Simulation summary

- α-Ga4GeO8 (space group C2/m), +4.5% shear strain between [010] and [001]: HSE06@PBE calculated minimum vertical band gap 4.091 eV
- tetragonal HZO (space group P$\bar{4}$m2), +2% strain applied along the [100] axis: r2SCAN0 calculated minimum vertical band gap 7.026 eV
- rock-salt CaO (space group Fm-3m), at 4 GPa: GW (G₀W₀@LDA) calculated minimum vertical band gap 6.592 eV [measured: CaO (Fm-3m) at ambient pressure: smallest direct gap = 7.08 eV (assigned to Γ though others put the least direct gap at X, at an unstated temperature)]
- Ba2ZrTiO6 (space group Fm-3m): r2SCAN0 calculated minimum vertical band gap 4.854 eV
- SnWO5 (space group Pmm2), at 4 GPa: GGA-PBEsol (remark: doubtful: the gap is so narrow that the bands may be crossed or inverted) calculated minimum vertical band gap 0.580 eV
- rhombohedral ScSb$_{3}$Se$_{4}$Te$_{2}$ (space group R3m), -1% strain applied along the [0001] axis: PBE+D3(BJ) (remark: doubtful: the gap is so narrow that the bands may be crossed or inverted) calculated minimum vertical band gap 0.122 eV
- Ge2N2O (space group Cmc21), -1.2% biaxial strain in the (100) plane: HSE06@PBE calculated minimum vertical band gap 4.312 eV
- In2GaAlO6 (space group Cm), -2.4% biaxial strain in the (100) plane: mBJ calculated minimum vertical band gap 3.804 eV
- TiSi3O8 (space group C2/m): HSEsol calculated minimum vertical band gap 3.483 eV
- GeBi$_{2}$Te$_{4}$, freestanding sheet, under an in-plane biaxial strain of -1.6%: HSE06@PBE calculated minimum vertical band gap 1.177 eV
- orthorhombic SiGe (space group Pmm2): GGA-PBEsol calculated minimum vertical band gap 0.400 eV
- rhombohedral Al$_{2}$AsSb (space group R3m): GGA-PBE calculated minimum vertical band gap 0.605 eV
- rhombohedral Bi$_{2}$Sb$_{2}$S$_{3}$Se$_{3}$ (space group R3m), pressure: 1 GPa: r²SCAN calculated minimum vertical band gap 0.423 eV
- tetragonal yttrium scandium aluminum oxide (Y$_{2}$ScAlO$_{6}$) (space group P4/mmm): r²SCAN calculated minimum vertical band gap 2.922 eV
- rhombohedral AlBN$_{2}$ (space group R3m): GW (G₀W₀@PBE) calculated minimum vertical band gap 5.526 eV
- monoclinic ZrHf$_{2}$SiO$_{8}$ (space group Pm): HSE06@PBE calculated minimum vertical band gap 4.678 eV
- monoclinic Ga$_{2}$GeSiO$_{7}$ (space group Cm): PBE0@PBE calculated minimum vertical band gap 5.697 eV
- LiH2N (space group P42/ncm): HSE06@PBE calculated minimum vertical band gap 4.881 eV
- cubic STO, +1% biaxial strain parallel to (001): GGA-PBE calculated minimum vertical band gap 2.200 eV [measured: unstrained SrTiO3 (perovskite, Pm-3m): smallest direct gap = 3.75 eV (ellipsometry)]
- hexagonal strontium gallium phosphide (Sr$_{6}$GaP$_{5}$) (space group P6$_{3}$/mcm): HSE06@PBE calculated minimum vertical band gap 1.749 eV
- tetragonal tungsten triselenide (space group P4/ncc): HSE03 calculated minimum vertical band gap 0.643 eV
- SnBiSbTe4, sheet, -3% biaxial strain in its plane: PBE0@PBE calculated minimum vertical band gap 1.569 eV
- 1T-HfS2 (space group P-3m1), +1% uniaxial strain along [11-20]: HSE06@PBE calculated minimum vertical band gap 2.781 eV
- beta-tin monoselenide: rev-vdW-DF2 (remark: doubtful) calculated minimum vertical band gap 0.554 eV [measured: SnSe (orthorhombic (GeS-type, Pnma)): smallest direct gap = 1.07 eV (single crystal, 20 K, photoreflectance)]